Simulation summary

1. orthorhombic OsB$_{2}$, P = 3 GPa: DFT (PBEsol) cell volume per atom 9.0 Å³/atom; vs expt.: OsB2 (Pmmn) at ambient pressure: volume 9.14 Å³/atom (diffraction)
2. trigonal Li$_{2}$InO$_{2}$F [P$\bar{3}$m1]: PET-OMAD-S (machine-learned potential) cell volume per atom 10.2 Å³/atom
3. monoclinic BaSrTiTe$_{2}$Se$_{2}$ [P2$_{1}$]: PET-OMat-S (machine-learned potential) cell volume per atom 35.2 Å³/atom
4. monoclinic Cd$_{3}$FeCu$_{2}$O$_{6}$ [C2/m]: AM05 cell volume per atom 11.6 Å³/atom
5. monoclinic SnWMoS$_{6}$ [Cm]: rVV10 cell volume per atom 20.5 Å³/atom
6. hexagonal YNiAs [P6$_{3}$/mmc]: MACE-MPA-0 (machine-learned potential) cell volume per atom 18.4 Å³/atom
7. stibnite-type Bi$_{2}$S$_{3}$, -1.6% strain applied along the [001] axis: r²SCAN+D3(BJ)-ATM cell volume per atom 25.0 Å³/atom; vs expt.: unstrained Bi2S3 (Pnma): volume 24.91 Å³/atom (diffraction)
8. Ca2InSbO6 [C2/m], -1.6% biaxial strain in the (100) plane: DFT (PBEsol) cell volume per atom 12.4 Å³/atom
9. tetragonal RbCaH$_{2}$F [P4/mmm]: r²SCAN+D4 cell volume per atom 17.9 Å³/atom
10. tetragonal ScNb$_{2}$Mn$_{3}$ [P4/mmm], P = 4 GPa: MACE-MPA-0 (machine-learned potential) cell volume per atom 14.6 Å³/atom
11. PdPtBr6 [R-3]: PET-OMat-S (machine-learned potential) cell volume per atom 27.1 Å³/atom
12. SnNbAsO6 [P312]: MACE-MPA-0 (machine-learned potential) cell volume per atom 12.4 Å³/atom